* ordered ZnS0.5Te0.5 [P3m1, #156], +3% axial strain in the [11-20] direction: GW (G0W0@HSE06) computed smallest direct gap 1.670 eV
* Cd2Zn5Se7 [R3m]: HSE12s computed smallest direct gap 1.949 eV
* MgCd2Zn2Se5 [Imm2, #44], lattice parameters set to MgCd2Zn2S5 values: HSE06 hybrid DFT computed smallest direct gap 2.604 eV
* SrBi2SnO6 [R3, #146], at 4 GPa: Hartree-Fock computed smallest direct gap 10.68 eV
* BaLa2SnO6 [R3, #146], lattice parameters set to SrLa2SnO6 values: HSE06 hybrid DFT computed smallest direct gap 5.477 eV
* SrCaZrPbO6 [R3], +0.8% uniaxial strain along [1-100]: HSEsol+SOC computed smallest direct gap 4.023 eV
* HfTa2WO10 [P4mm, #99], [110], [001] shear strain component = +1.8%: DD-RSH-CAM computed smallest direct gap 4.535 eV
* BeZn4S5 [I-4m2, #119], ε_biax = -1.2% in the (001) plane: GGA-PBEsol computed smallest direct gap 2.482 eV
* GaAsSiSe [P3m1, #156]: rev-vdW-DF2 computed smallest direct gap 0.696 eV
* B5N3PAs [Imm2], +4.5% biaxial strain in the (100) plane, other dimensions held: r2SCAN meta-GGA computed smallest direct gap 0.603 eV
* HgBe4S5 [I-4m2, #119], -2% axial strain in the [110] direction: r2SCAN meta-GGA computed smallest direct gap 2.391 eV
* CaMg5As4 [P-3m1, #164], ε_biax = -3% in the (10-10) plane: r2SCAN-L computed smallest direct gap 1.870 eV
* pseudocubic Si3P4 [P-43m, #215]: PBE0-1/3 computed smallest direct gap 2.220 eV
* Sr2TaNO3 [Cmcm, #63], biaxially strained by -3.6% in the (010) plane, cell otherwise fixed: r2SCAN+rVV10 computed smallest direct gap 1.234 eV
* OsIn3 [P42/mnm, #136]: HISS computed smallest direct gap 1.400 eV
* indium vanadate-I: r2SCAN meta-GGA computed smallest direct gap 3.468 eV
* GeSiO3 [R-3, #148]: HSE06 hybrid DFT computed smallest direct gap 5.239 eV
* Cs2ZrBr5I [I4mm, #107]: HSE06 hybrid DFT computed smallest direct gap 3.387 eV
* KCoTe2 [R3m]: GGA-PBEsol (remark: doubtful: the gap is so narrow that the bands may be crossed or inverted) computed smallest direct gap 0.539 eV
* tellurium disulfide [C2, #5], ε_biax = +3.6% in the (100) plane: r2SCAN+D3(BJ) computed smallest direct gap 1.220 eV
* beryllium sulphide [P-3m1, #164], biaxially strained by -3% in the (0001) plane, cell otherwise fixed: HSE06+D3 computed smallest direct gap 6.017 eV, strain energy E_s 21.16 meV atom⁻¹, ⟨σ_∥⟩ (tension positive) -7.554 GPa
* LiInSSe [I212121, #24]: HSE06 hybrid DFT computed smallest direct gap 2.910 eV
* AsF4 [P1, #1], at 3 GPa: DD-r2SCANH+SOC computed smallest direct gap 9.120 eV
* BaSnBiTaO6 [Cm]: GGA-PBEsol computed smallest direct gap 2.709 eV
* CsRbGeBr4 [I4mm], +2% biaxial strain in the (110) plane, other dimensions held: GW (G0W0@r2SCAN) computed smallest direct gap 2.393 eV
* ordered SrSe0.5Te0.5 [P4/mmm, #123]: LDA+SOC computed smallest direct gap 1.529 eV
* germanium monosulfide [Cmc21, #36], lattice parameters set to SnS values: HSE06 hybrid DFT computed smallest direct gap 2.358 eV; vs experiment: unstrained GeS (Pnma): smallest direct gap 1.6 eV (single crystal, room-temperature absorption)
* MgZn4S3Te2 [Imm2, #44]: TPSS computed smallest direct gap 1.282 eV
* B2NP [P-4m2, #115], biaxially strained by +3% in the (110) plane, cell otherwise fixed: evGW0@r2SCAN computed smallest direct gap 2.482 eV
* AgSnGaF6 [P3, #143], ε_biax = +1.5% in the (0001) plane: RS-DDH computed smallest direct gap 6.591 eV
* zinc orthotitanate [Imma, #74], lattice parameters set to Zn2HfO4 values: HSE06 hybrid DFT computed smallest direct gap 3.618 eV; vs experiment: unstrained Zn2TiO4 (cubic inverse spinel, Fd-3m): optical gap 3.56 eV (direct Tauc plot, phase assigned within multiphase powder, diffuse reflectance Tauc plot)
* RbBr2 [I4/mmm, #139]: GW (G0W0@r2SCAN) computed smallest direct gap 4.807 eV